RuNbO4 (space group Cmmm), on the lattice of VNbO4; WC; magnetic moment: 0.14 μB per atom
S₄SnTa (space group #10); LDA; density of states at the Fermi level: 0.481 states/eV per atom
S₃SbTl₃ (space group #160), [0001], [11̄00] shear strain component = +6.75%; GW (G0W0 from PBEsol) (remark: doubtful: the k-points may have missed a band edge, or a crossing of bands); computed band gap: 1.62 eV; vs experimental value: unstrained S3SbTl3 (R3m): band gap 1.48 eV (direct)
ordered Sc₀.₈In₀.₂N (space group #71), +2.4% [001] uniaxial strain; r2SCAN; longest distance from N to its first shell of neighbours: 2.360 Å; mean transverse strain: -0.476 %
CGe₂SeTe₅ (space group #156); optB88-vdW; computed band gap: 0.00 eV
B₄CoFe₂Ni (space group #6); MACE-MPA-0 (machine-learned potential); volume: 7.8 Å³ per atom
α-anhydrous cadmium sulfate (space group #31), +3% biaxial strain in (100), no Poisson relaxation; HSE06@PBE; computed smallest direct gap: 4.793 eV
YIn2N3 (space group P-3m1); PBE; shear modulus (Hill average): 84.36 GPa; Young's modulus (Hill average): 214.4 GPa; elastic constant C11: 298.4 GPa; elastic constant C12: 97.05 GPa; elastic constant C13: 80.43 GPa
CdInPdZn (space group #99); PBE; density of states within about 0.2 eV of the Fermi level: 0.269 states/eV per atom; mean Fermi velocity: 9.896 10⁵ m/s
CuAu-ordered In₀.₅Ga₀.₅Sb; LAK; energy relative to the P3m1 structure: -18.23 meV/atom
Pb3ZrHf2O9 (space group P4/mmm), at 5 GPa; LDA; change in volume: -2.455 %
AlN (space group P63/mmc), started as P63/mmc; LDA (VWN) (remark: doubtful: it includes the strain energy of another functional's geometry); energy relative to the wurtzite structure: 687.3 meV/atom
orthorhombic tridymite (silicon(IV) oxide) (space group #20), ε_biax = +1% in the (001) plane; PBE; longest distance from O to its first shell of neighbours: 1.637 Å; strain normal to the (001) plane: -0.110 %
Cr₂Ga₆Hf₃ (space group #59); PBE; largest spin moment on one atom: 0.000 μB
t-elemental selenium; PBE+D3(BJ) (remark: doubtful: it relaxed to a cell whose proportions differ from the given one's by over 8%); volume: 24.4 Å³ per atom; vs experimental value: volume 27.26 Å³/atom (diffraction)
HfSnS4 (space group P-4m2); MACE-MPA-0 (machine-learned potential); elastic constant C11: 59.26 GPa; elastic constant C12: 114.4 GPa; elastic constant C13: 29.23 GPa; elastic constant C33: 43.91 GPa; elastic constant C44: -34.99 GPa
Na₄SnO₄ (sodium orthostannate) (space group #2); HSE06@PBE; computed smallest direct gap: 3.675 eV
BaPbH6 (space group R-3m); PBEsol; density: 5.526 g/cm³; mean distance to the nearest neighbour: 2.044 Å; lattice constant a: 7.240 Å; lattice constant c: 6.961 Å; mean distance from the H site to its first shell of neighbours: 1.956 Å
PbSiSn₂ (space group #156); LDA; density of states within about 0.2 eV of the Fermi level: 0.181 states/eV per atom
C₅Nb₄V (space group #166); PBE; density of states within about 0.2 eV of the Fermi level: 0.421 states/eV per atom
ordered GaP₀.₅Sb₀.₅ (space group #115); WC (remark: doubtful: the gap is so narrow that the bands may be crossed or inverted); computed band gap: 0.07 eV
3C-barium ruthenium trioxide; PBEsol; formation energy: -1.85 eV per atom
ordered Hf₀.₅Zr₀.₅O₂ (space group #12), at the lattice parameters of HfTiO₄; LAK; hole mass (harmonic mean over directions): 4.198 m_e
As₆Re₂V (space group #10); PBE; magnetic moment: 0.12 μB per atom